Calculations on Ni<sub>12</sub>Rh<sub>3</sub>Ir in No. 44 with r2SCAN meta-GGA yield a density of states within about 0.4 eV of the Fermi energy of 1.099 states/eV per atom, a spin polarization near E<sub>F</sub> of -72.64 % and a largest on-site spin moment of 1.016 μB.
With DFT (PBEsol), we obtain for Sn<sub>2</sub>C<sub>11</sub>Si in No. 160 a ΔE<sub>f</sub> of 0.55 eV atom⁻¹.
With rev-vdW-DF2, we obtain for xenon in No. 225 a volume per atom of 59.8 A^3/atom.
Calculations on Ga<sub>2</sub>CoHf<sub>6</sub> in No. 189 (at 12 GPa) with DFT-LDA yield a volume per atom of 16.8 A^3/atom.
Calculations on CoHf<sub>4</sub>P in No. 124 (-2.25% uniaxial strain along [001], other dimensions held) with DFT (PBEsol) (remark: doubtful) yield an energy relative to the unstrained structure of 6.738 meV atom⁻¹.
Calculations on RuMo3 in P21/m (at 12 GPa) with r2SCAN meta-GGA yield a maximum first-shell bond length around molybdenum of 2.941 Å and a volumetric strain of -4.039 %.
In experiments on CdIn2O4 (Fd-3m) at ambient pressure, the volume is 13.75 Å³/atom (diffraction). With r2SCAN meta-GGA, we obtain for cubic spinel cadmium indate (at 8 GPa) a volume per atom of 13.4 A^3/atom.
With DFT-LDA, we obtain for carbon dioxide in No. 64 (at 4 GPa) a calculated bandgap of 6.47 eV.
With DFT (PBEsol), we obtain for Al<sub>2</sub>InSc<sub>2</sub>N<sub>5</sub> in No. 2 a hole conductivity effective mass (directional harmonic mean) of 0.505 mₑ.
With GW (G0W0@PBEsol), we obtain for C<sub>12</sub>H<sub>16</sub>NiO<sub>2</sub>S<sub>8</sub> in No. 2 (at 2 GPa) a calculated bandgap of 1.50 eV.
With PET-MAD-S 1.6+D3(BJ) (machine-learned potential), we obtain for ZnInCsF<sub>6</sub> in No. 149 a min. optical phonon freq. at Γ (imag. as negative) of 64.73 cm-1.
With r2SCAN meta-GGA, we obtain for ZnAuNi<sub>2</sub> in No. 123 a volume per atom of 12.8 A^3/atom.
With r2SCAN meta-GGA, we obtain for TaNbV2O6 in R3 (spins alternating (0001) planes) a volume per atom of 11.2 A^3/atom.
With DFT-LDA, we obtain for Cd<sub>4</sub>Sb<sub>2</sub>S in No. 139 (on the lattice of Ca4Sb2S) a density of states within about 0.2 eV of the Fermi energy of 0.534 states/eV per atom.
With DFT-LDA, we obtain for Mn<sub>2</sub>Hg<sub>2</sub>STe<sub>3</sub> in No. 47 a total magnetic moment per atom of 1.19 μB per atom.
With DFT (PBEsol), we obtain for Cu<sub>2</sub>PtSc in No. 123 a volume per atom of 14.3 A^3/atom.